δ′-NbN [P63/mmc]
functional: r²SCAN
lowest zone-center optical phonon frequency (negative if imaginary): 176.7 cm⁻¹

AlSc4N5 [I4/m], +1.5% uniaxial strain along [001], other dimensions held
functional: WC
computed VBM–CBM gap: 0.2 eV

cubic PbCuCoRe [F-43m, No. 216], at the lattice parameters of MnCoCuPb
functional: GGA-PBEsol
near-Fermi-level density of states (DOS, window half-width ≈ 0.2 eV): 0.908 states/eV per atom
average electron speed at the Fermi level: 2.378 10⁵ m/s
spin polarization ratio near the Fermi energy: -21.14 %
largest local spin magnetic moment μ_spin: 1.103 Bohr magnetons

cubic ZrO2 [Fm-3m, No. 225]
functional: r²SCAN
computed minimum vertical band gap: 4.269 eV
observed: ZrO2 (monoclinic, P21/c): smallest direct gap = 5.3 eV (electron energy loss spectroscopy)